Computed values

## RuNiAl2 in P4/mmm, +3% biaxial strain in the (100) plane, other dimensions held
r2SCAN results
DOS near E_F (about ±0.2 eV): 0.233 states/eV per atom
avg. Fermi velocity v_F: 6.202 10⁵ m/s
strain energy: 31.09 meV/atom
direction-averaged in-plane stress σ_ip (positive for tension): 12.52 GPa

## Pb2Cd2SSe3 in Cm
BEEF-vdW results
directional harmonic mean hole mass ⟨1/m_h*⟩⁻¹: 0.485 m0

## ZrNbSi2Sb2 in P4mm
M06-SX results
DOS near E_F (about ±0.2 eV): 0.181 states/eV per atom

## zirconium telluride (Zr3Te2) in I4/mmm, -1.5% biaxial strain in the (001) plane
r2SCAN+D3(BJ) results
DOS near E_F (about ±0.2 eV): 0.446 states/eV per atom
strain energy: 7.763 meV/atom
direction-averaged in-plane stress σ_ip (positive for tension): -3.280 GPa

## magnesium zinc oxide (MgZn2O3) in P3m1, -1.2% uniaxial strain along [11-20]
r2SCAN results
lowest zone-center optical phonon frequency (negative if imaginary): 55.75 1/cm
orientationally averaged electronic relative permittivity ε_r,∞: 3.716
long-wavelength index of refraction (isotropic average): 1.928

## Ba2GeTe4 in P21/m
DD-r2SCANH results
calculated direct band gap: 1.540 eV

## Pb2SeTe in Cm
LAK results
remark: doubtful
effective mass of electrons: 0.25 m0

## gallium bromide (GaBr2) in Cm
LDA results
directional harmonic mean hole mass ⟨1/m_h*⟩⁻¹: 0.668 m0

## FeO2Cl in C2/m
PBEsol results
DOS near E_F (about ±0.4 eV): 0.625 states/eV per atom
spin polarization ratio near the Fermi energy: -13.56 %
maximum site-projected spin moment: 3.316 μ_B

## Ta-Ru-Fe-Tl compound TaRuFeTl in F-43m
N12 results
elastic constant C44: 91.40 GPa
polycrystalline Poisson's ratio ν (Hill average): 0.321
v_L (polycrystal): 4.747 km/s
S-wave velocity of the polycrystalline material: 2.437 km/s
Debye temperature derived from elastic moduli: 327.5 K

## CdAsP in I212121
r2SCAN results
length of lattice vector a: 4.600 Å
lattice parameter b: 7.624 Å
cell parameter along the c axis: 8.170 Å
ρ: 5.061 g/cm^3
mean distance to the closest neighbouring atom: 2.426 Å

## Zr-Ti-Ir-Cu compound Zr2Ti2IrCu in P4/mmm
r2SCAN+SOC results
formation energy from the elements: -0.42 eV per atom

## copper telluride (Cu2Te) in Cmcm, -1% biaxial strain in the (010) plane
mBEEF results
DOS near E_F (about ±0.2 eV): 0.418 states/eV per atom

## SrSbAsO6 in P312, +4.5% shear strain between [1-100] and [0001]
HSE06 results
calculated energy band gap: 5.01 eV

## hafnium platinum boride (Hf2Pt6B) in Fm-3m
r2SCAN results
atomic volume: 15.5 Å3/atom

## Hg4Zn2Se5Te in P3m1
PBEsol results
atomic volume: 27.7 Å3/atom

## W in Im-3m, -1% uniaxial strain along [110]
r2SCAN results
atomic volume: 15.9 Å3/atom
experimental value: unstrained W (Im-3m): volume = 15.85 Å³/atom (298 K, diffraction)

## Ta2VFe3 in R-3m, +4.5% biaxial strain in the (0001) plane
SevenNet-0 (machine-learned potential) results
atomic volume: 14.0 Å3/atom

## Zr2Ti2C3 in C2/m
r2SCAN results
formation energy from the elements: -0.98 eV per atom

## nickel rhodium fluoride (NiRhF6) in P-3
r2SCAN results
formation energy from the elements: -1.89 eV per atom

## foordite SnNb2O6, +4.5% biaxial strain in the (001) plane, other dimensions held
HSE06 results
calculated direct band gap: 3.049 eV

## Pt7Ge in Fm-3m
PBEsol results
atomic volume: 15.0 Å3/atom

## NaB6C in Amm2
r2SCAN results
remark: doubtful
directional harmonic mean hole mass ⟨1/m_h*⟩⁻¹: 0.502 m0

## Fe-Co-Ni compound Fe4CoNi15 in P4/mmm, at 6 GPa
MACE-MPA-0 (machine-learned potential) results
atomic volume: 10.8 Å3/atom